{"compound": "SrPt₂O₆", "space_group": "P3̄1m", "method": "r²SCAN", "net magnetic moment [μB/atom]": 0.00}
{"compound": "KGdPdO₃", "space_group": "C2/m", "method": "r²SCAN", "net magnetic moment [μB/atom]": 0.00}
{"compound": "MnPS3", "space_group": "R-3", "method": "r2SCAN+rVV10", "net magnetic moment [μB/atom]": 0.00}
{"compound": "La₅V₂O₁₂", "space_group": "C2", "method": "r2SCAN+U", "net magnetic moment [μB/atom]": 0.05}
{"compound": "FeInAlF₆", "space_group": "C2", "method": "r2SCAN+U", "net magnetic moment [μB/atom]": 0.44}
{"compound": "hexagonal gadolinium(III) hydroxide", "measured": "saturation moment per atom 0.9986 μB (powder, in a saturating field, 2 K, SQUID magnetisation)", "method": "r²SCAN", "net magnetic moment [μB/atom]": 0.00}
{"compound": "nickel pyrovanadate", "space_group": "P2₁/c", "method": "r2SCAN+U", "net magnetic moment [μB/atom]": 0.00}
{"compound": "Ba₃MgIrO₆", "space_group": "R3̄c", "method": "r²SCAN", "net magnetic moment [μB/atom]": 0.09}
{"compound": "MnVF₅", "space_group": "C2/c", "method": "r2SCAN+U", "net magnetic moment [μB/atom]": 1.00}
{"compound": "Sc₇V₉O₂₄", "space_group": "P1", "method": "r2SCAN+U", "net magnetic moment [μB/atom]": 0.45}
{"compound": "Ca₂TaMoO₆", "space_group": "C2/m", "method": "r2SCAN+U", "net magnetic moment [μB/atom]": 0.00}
{"compound": "CsEuBr3", "space_group": "Pnma", "method": "r2SCAN+rVV10", "net magnetic moment [μB/atom]": 1.40}
{"compound": "manganese(II) hexafluorotitanate", "space_group": "Fm3̄m", "method": "r2SCAN+U", "net magnetic moment [μB/atom]": 0.00}
{"compound": "Ba₂LuFeO₆", "space_group": "Fm3̄m", "method": "r2SCAN+U", "net magnetic moment [μB/atom]": 0.00}
{"compound": "Gd(SeO₃)Cl", "space_group": "Pnma", "method": "r²SCAN", "net magnetic moment [μB/atom]": 0.00}
{"compound": "Ba₄Mn₃ZrO₁₂", "space_group": "R3̄m", "method": "r2SCAN+U", "net magnetic moment [μB/atom]": 0.00}
{"compound": "neptunium triiodide", "space_group": "Cmcm", "method": "r2SCAN+rVV10", "net magnetic moment [μB/atom]": 0.00}
{"compound": "Fe₁₅O₁₆", "space_group": "P1", "method": "r2SCAN+U", "net magnetic moment [μB/atom]": 0.13}
{"compound": "SrCoF₆", "space_group": "C2/m", "method": "r2SCAN+U", "net magnetic moment [μB/atom]": 0.00}
{"compound": "CaRuO4", "space_group": "I41/amd", "method": "r²SCAN", "net magnetic moment [μB/atom]": 0.00}
{"compound": "trimanganese carbide", "space_group": "Pnma", "method": "r²SCAN", "net magnetic moment [μB/atom]": 0.67}
{"compound": "LiPtF₆", "space_group": "R3̄", "method": "r²SCAN", "net magnetic moment [μB/atom]": 0.12}
{"compound": "HgV₂(P₂O₇)₂", "space_group": "P1̄", "method": "r2SCAN+U", "net magnetic moment [μB/atom]": 0.19}
{"compound": "Ag₂CuF₆", "space_group": "P2₁/c", "method": "r²SCAN", "net magnetic moment [μB/atom]": 0.00}
{"compound": "penroseite (nickel diselenide)", "method": "r²SCAN", "net magnetic moment [μB/atom]": 0.00}
{"compound": "BaMnF₅", "space_group": "P2₁2₁2₁", "method": "r2SCAN+U", "net magnetic moment [μB/atom]": 0.57}
{"compound": "ordered Sr₀.₅Ca₀.₅FeAsF", "space_group": "P4mm", "method": "r²SCAN", "net magnetic moment [μB/atom]": 0.00}
{"compound": "Sr2MoO4", "space_group": "Immm", "method": "r2SCAN+U", "net magnetic moment [μB/atom]": 0.00}
{"compound": "CuPdZr₂F₁₁", "space_group": "C2/m", "method": "r²SCAN", "net magnetic moment [μB/atom]": 0.13}
{"compound": "NiTeO₄", "space_group": "P2₁/c", "method": "r2SCAN+U", "net magnetic moment [μB/atom]": 0.00}
{"compound": "BaGd2PdO5", "space_group": "P4/mbm", "method": "r²SCAN", "net magnetic moment [μB/atom]": 0.00}
{"compound": "SrCoF₅", "space_group": "C2/c", "method": "r2SCAN+U", "net magnetic moment [μB/atom]": 0.00}